Calculated properties

crystal, space group, case, experimental value, theory, remark, result
tetragonal Tl₂HgF₂, I4/mmm, "Hg_Tl (q = 0) defect, 25-atom supercell", -, HSE06, -, computed largest eigenvalue gap in the neighborhood of the Fermi level 0.798 eV; computed gap between the highest occupied and lowest unoccupied levels 0.000 eV
PtTe₂, -, "Sn_Pt defect in a sheet, site fraction 1/12", -, HSE06, -, computed largest eigenvalue gap in the neighborhood of the Fermi level 1.087 eV; computed gap between the highest occupied and lowest unoccupied levels 1.087 eV
triclinic PtSn₃SSe₇, P1, -, -, GW (G₀W₀@r2SCAN), doubtful, computed largest eigenvalue gap in the neighborhood of the Fermi level 0.759 eV; computed gap between the highest occupied and lowest unoccupied levels 0.759 eV
antifluorite Mg₂C, -, -, -, HSE06, -, computed largest eigenvalue gap in the neighborhood of the Fermi level 1.351 eV; computed gap between the highest occupied and lowest unoccupied levels 1.351 eV
LaNbO4, I41/a, "Hf substituting for Nb, 25% Hf", "LaNbO4 (C2/c): optical gap = 4.35 eV (from a fit that allows for excitons, at an unstated temperature, by diffuse reflectance, on a powder)", r2SCAN, doubtful: two programs disagree under PBEsol, computed largest eigenvalue gap in the neighborhood of the Fermi level 4.429 eV
NaAg2SbBr6, R3, "neutral Cu interstitial, 30-atom cell", -, PBEsol, doubtful, computed largest eigenvalue gap in the neighborhood of the Fermi level 1.101 eV
triclinic Ga₁₁NbSe₁₈, P1, -, -, PBEsol0, -, computed largest eigenvalue gap in the neighborhood of the Fermi level 2.024 eV; computed gap between the highest occupied and lowest unoccupied levels 2.024 eV; maximum atom-resolved spin moment 1.270 Bohr magnetons
triclinic FeGe₅N₆O₃, P1, two solute atoms far from each other, -, PBE0, -, computed largest eigenvalue gap in the neighborhood of the Fermi level 1.692 eV; computed gap between the highest occupied and lowest unoccupied levels 1.588 eV; net spin magnetization integrated over the cell 8 Bohr magnetons; maximum atom-resolved spin moment 3.717 Bohr magnetons
rhombohedral HgCd₆S₅Se₂, R3m, "V_Cd (q = 0) defect (site 6 of 6), 42-atom supercell", -, LDA, -, computed largest eigenvalue gap in the neighborhood of the Fermi level 0.367 eV; computed gap between the highest occupied and lowest unoccupied levels 0.000 eV
K3Cu3As2, R-3m, "neutral K vacancy (14-fold site), 32-atom cell", -, HSE06, -, computed largest eigenvalue gap in the neighborhood of the Fermi level 1.849 eV; computed gap between the highest occupied and lowest unoccupied levels 0.000 eV
monoclinic Ga₈PAs₇, Cm, "Si_Ga defect (site 2 of 8), site fraction 1/16", -, HSE06, -, computed largest eigenvalue gap in the neighborhood of the Fermi level 1.117 eV; computed gap between the highest occupied and lowest unoccupied levels 0.000 eV
FeSi-type RuSi, -, -, band gap = 0.26 eV (electrical transport), MN12-SX, -, computed largest eigenvalue gap in the neighborhood of the Fermi level 0.989 eV; computed gap between the highest occupied and lowest unoccupied levels 0.989 eV
rhombohedral RhCuF₆, R3̄, -, -, HSE06, -, computed largest eigenvalue gap in the neighborhood of the Fermi level 2.738 eV; computed gap between the highest occupied and lowest unoccupied levels 0.931 eV; maximum atom-resolved spin moment 1.103 Bohr magnetons
tetragonal NbTaLi₂O₆, P4mm, -, -, GW (G₀W₀@r2SCAN), -, computed largest eigenvalue gap in the neighborhood of the Fermi level 3.760 eV; computed gap between the highest occupied and lowest unoccupied levels 3.760 eV
half-Heusler NbIrGe, F-43m, "neutral Ir-on-Ge antisite, 48-atom cell", -, HSE06, -, computed largest eigenvalue gap in the neighborhood of the Fermi level 0.300 eV; net spin magnetization integrated over the cell 1 Bohr magnetons; maximum atom-resolved spin moment 0.540 Bohr magnetons
monoclinic GaIn₂N₃, Cc, -, -, HSE06, -, computed largest eigenvalue gap in the neighborhood of the Fermi level 1.332 eV; computed gap between the highest occupied and lowest unoccupied levels 1.332 eV
tetragonal AlFeLa₂O₆, I4/m, -, -, r2SCAN, not the ground state; doubtful, computed largest eigenvalue gap in the neighborhood of the Fermi level 1.521 eV
La3Si2N3O4, I-4m2, "neutral N vacancy (site 1 of 2), 48-atom cell", -, HSE06, doubtful, computed largest eigenvalue gap in the neighborhood of the Fermi level 0.646 eV
beta-MoMgO₄, C2/m, "vanadium dopant on a Mo site (site 2 of 2), site fraction 1/4", "MoMgO4 (C2/m): optical gap = 4.97 eV (the energy at which the edge's Urbach tails converge, from 100 to 500 K, by optical absorption, on a single crystal)", DD-RSH-CAM, doubtful, computed largest eigenvalue gap in the neighborhood of the Fermi level 4.914 eV
orthorhombic SrBa₄Te₅, Fmmm, "P_Te defect (next to 5 Ba and 1 Sr), site fraction 1/15", -, r2SCAN+D3(BJ)-ATM, -, computed largest eigenvalue gap in the neighborhood of the Fermi level 1.728 eV; computed gap between the highest occupied and lowest unoccupied levels 0.000 eV
cubic PoO₂, Fm3̄m, "Sb_Po defect, site fraction 1/16", -, r2SCAN0, doubtful, computed largest eigenvalue gap in the neighborhood of the Fermi level 1.938 eV
Ag3SbS2Se2, C2, "Cl substituting for S, 1 in 8", -, r2SCAN+rVV10, -, computed largest eigenvalue gap in the neighborhood of the Fermi level 0.693 eV; computed gap between the highest occupied and lowest unoccupied levels 0.000 eV
rhombohedral CrY₃Mg₂S₈, R3̄m, "Hᵢ (q = 0) defect, 28-atom supercell", -, HSE06, -, computed largest eigenvalue gap in the neighborhood of the Fermi level 1.675 eV; computed gap between the highest occupied and lowest unoccupied levels 0.000 eV; net spin magnetization integrated over the cell 7 Bohr magnetons; maximum atom-resolved spin moment 3.446 Bohr magnetons
monoclinic V₅S₈, C2/m, "Hf_V defect (site 1 of 3), site fraction 1/10", -, HSE06, -, computed largest eigenvalue gap in the neighborhood of the Fermi level 0.686 eV; computed gap between the highest occupied and lowest unoccupied levels 0.686 eV; net spin magnetization integrated over the cell 17 Bohr magnetons; maximum atom-resolved spin moment 1.954 Bohr magnetons
monoclinic Ga₃PAsSb, Cm, "Bi_Sb defect (site 2 of 2), 8.33% Bi doping", -, HSE06, -, computed largest eigenvalue gap in the neighborhood of the Fermi level 0.310 eV; computed gap between the highest occupied and lowest unoccupied levels 0.310 eV
orthorhombic HgCd₃Se₄, Pmc2₁, "Hgᵢ (q = 0) defect, 32-atom supercell", -, HSE06, -, computed largest eigenvalue gap in the neighborhood of the Fermi level 0.733 eV; computed gap between the highest occupied and lowest unoccupied levels 0.733 eV
T-NbYO₄, -, "Te_Nb defect, site fraction 1/10", "NbYO4 (C2/c): optical gap = 4.4 eV (at an unstated temperature, from Tauc plots of transmittance, on a single crystal)", HSE06, -, computed largest eigenvalue gap in the neighborhood of the Fermi level 2.368 eV; computed gap between the highest occupied and lowest unoccupied levels 1.655 eV; net spin magnetization integrated over the cell 1 Bohr magnetons; maximum atom-resolved spin moment 0.169 Bohr magnetons
PdSi3P4, I-42m, -, -, HLE17, -, computed largest eigenvalue gap in the neighborhood of the Fermi level 0.740 eV; computed gap between the highest occupied and lowest unoccupied levels 0.740 eV
Sr2SnO4, P42/ncm, "Ta substituting for Sn, 1 in 4", "undoped Sr2SnO4 (Cmce): optical gap = 4.6 eV (roughly, at an unstated temperature, by optical absorption)", HSE06, -, computed largest eigenvalue gap in the neighborhood of the Fermi level 4.197 eV; computed gap between the highest occupied and lowest unoccupied levels 0.000 eV
Ag3AsS4, Pmn21, -, -, HISS, doubtful, computed largest eigenvalue gap in the neighborhood of the Fermi level 2.307 eV
Cu3PS4, Pmn21, "Sb substituting for S (site 2 of 3), 3.12% Sb", -, HSE06, -, computed largest eigenvalue gap in the neighborhood of the Fermi level 0.796 eV; net spin magnetization integrated over the cell 1 Bohr magnetons; maximum atom-resolved spin moment 0.347 Bohr magnetons
NaCaCrH6, F-43m, "neutral Cr vacancy, 36-atom cell", -, HSE06, "doubtful: the moment doesn't fit the electron count, so bands are partly filled on this k-mesh", computed largest eigenvalue gap in the neighborhood of the Fermi level 2.864 eV; computed gap between the highest occupied and lowest unoccupied levels 0.000 eV; net spin magnetization integrated over the cell 8.25 Bohr magnetons; maximum atom-resolved spin moment 2.219 Bohr magnetons